When SnCdLi2 (Fm-3m, #225) is calculated with DFT-PBE, the mean atomic volume is 18.8 Å³/atom. We ran DFT-r2SCAN on AlGaLa2O6 (R-3, #148) and found that its mean atomic volume is 11.4 Å³/atom. Measurements on unstrained ZnSiO3 (C2/c) find a volume of 11.05 Å³/atom (diffraction). When ZnSiO3 (C2/m) (-1.6% biaxial strain in the (010) plane) is calculated with rigid-ion Morse (force field) (remark: doubtful: it relaxed to a cell whose proportions differ from the given one's by over 8%), the mean atomic volume is 10.6 Å³/atom. In experiments on MgCl2 (R-3m), the volume is 21.88 Å³/atom (diffraction). When alpha-MgCl2 (R-3m) is calculated with PET-OMat-S+D3(BJ) (machine-learned potential), the mean atomic volume is 22.1 Å³/atom. Measurements on unstrained Sc (P63/mmc) find a volume of 24.97 Å³/atom (diffraction). We ran MACE-MPA-0 (machine-learned potential) on alpha-scandium (biaxially strained by +0.75% in the (10-10) plane) and found that its mean atomic volume is 24.6 Å³/atom. In experiments on unstrained Mg2SiO4 (Fd-3m), the volume is 9.36 Å³/atom (diffraction). We ran PET-OMat-S (machine-learned potential) on Mg2SiO4 (Fd-3m) (-3% biaxial strain in the (001) plane) and found that its mean atomic volume is 9.3 Å³/atom. We ran DFT (LDA) on BNO4 (I-4, #82) and found that its mean atomic volume is 7.8 Å³/atom. When Pb2GeS3 (P-3m1, #164) (biaxially strained by +2.4% in the (0001) plane) is calculated with SevenNet-l3i5 (machine-learned potential), the mean atomic volume is 25.3 Å³/atom. When Zr4Hf2C3N3 (C2/m, #12) (biaxially strained by -1.2% in the (100) plane) is calculated with PET-OMAD-S (machine-learned potential), the mean atomic volume is 11.9 Å³/atom. We ran DFT-PBEsol on Fe2BiAlO6 (R3, #146) (uniaxially strained by +3% along [0001]) and found that its mean atomic volume is 11.0 Å³/atom. When SnAgNaBaSe4 (C2, #5) (1 GPa) is calculated with DFT-PBE, the mean atomic volume is 29.0 Å³/atom. We ran DFT-PBEsol on AlInCu2O4 (P-3m1, #164) (biaxially strained by -2% in the (10-10) plane) and found that its mean atomic volume is 11.5 Å³/atom. We ran DFT-PBEsol on Co3BN3 (P4/mmm, #123) (remark: not the ground state) and found that its mean atomic volume is 8.3 Å³/atom. In experiments on unstrained HfSiO4 (I41/amd), the volume is 10.73 Å³/atom (diffraction). When hafnium orthosilicate (Cmmm, #65) (biaxially strained by +2.4% in the (001) plane) is calculated with AM05, the mean atomic volume is 10.4 Å³/atom. When Co7Zr4Ge6 (Im-3m, #229) is calculated with PET-OMat-S (machine-learned potential), the mean atomic volume is 14.4 Å³/atom. When TiW2HfSi8 (Amm2, #38) is calculated with PW91, the mean atomic volume is 15.0 Å³/atom. We ran GFN1-xTB (tight binding) on GeSi11 (Cm, #8) and found that its mean atomic volume is 22.2 Å³/atom. Experiment gives SnSe2 (P-3m1) a volume of 25.73 Å³/atom (diffraction). When 1T-SnSe2 (P-3m1) is calculated with PBE+D3(BJ), the mean atomic volume is 25.6 Å³/atom. When SnW3SSe7 (P3m1, #156) (biaxially strained by -2.4% in the (0001) plane) is calculated with PBE+D3(BJ), the mean atomic volume is 20.2 Å³/atom. Experiment gives unstrained SiC (51-layer polytype, R3m) a volume of 10.34 Å³/atom (diffraction). We ran DFT-PBE on 4H-silicon carbide (P63mc, #186) (uniaxially strained by -0.8% along [0001]) and found that its mean atomic volume is 10.5 Å³/atom. Measurements on InN (P63mc) find a volume of 15.39 Å³/atom (diffraction). We ran DFT-r2SCAN on B1 indium(III) nitride and found that its mean atomic volume is 12.6 Å³/atom. We ran PET-OMat-S (machine-learned potential) on GaInAs2 (P3m1, #156) (biaxially strained by -1% in the (10-10) plane) and found that its mean atomic volume is 26.4 Å³/atom. We ran DFT-PBE on BiLaNaI (P4/mmm, #123) and found that its mean atomic volume is 36.2 Å³/atom. When Sc5InN6 (P2/m) (+2.4% biaxial strain in the (001) plane) is calculated with DFT-r2SCAN, the mean atomic volume is 12.0 Å³/atom. When BiRbO3 (Pm-3m, #221) (uniaxially strained by -2.4% along [110]) is calculated with DFT-PBEsol, the mean atomic volume is 15.3 Å³/atom. We ran DFT-PBE on GaAlO3 (Cm, #8) and found that its mean atomic volume is 10.3 Å³/atom. As measured, CsO (Immm) has a volume of 26.11 Å³/atom (diffraction). When cesium peroxide (Immm, #71) is calculated with revPBE, the mean atomic volume is 30.0 Å³/atom. When VHfO4 (P-421m, #113) (NM calculation) is calculated with DFT-PBEsol, the mean atomic volume is 11.0 Å³/atom. We ran DFT (LDA) on hafnium titanate (I-4m2, #119) (biaxially strained by +1.5% in the (110) plane) and found that its mean atomic volume is 12.5 Å³/atom. When MgPb2S2Se (P-3m1, #164) (biaxially strained by +2% in the (0001) plane) is calculated with DFT-PBEsol, the mean atomic volume is 24.2 Å³/atom. When Ga3In2As5 (Imm2, #44) (biaxially strained by -1.6% in the (001) plane) is calculated with DFT-r2SCAN, the mean atomic volume is 24.5 Å³/atom. We ran DFT-PBE on Ga2In2As3P (P3m1, #156) (biaxially strained by +1% in the (10-10) plane) and found that its mean atomic volume is 26.5 Å³/atom.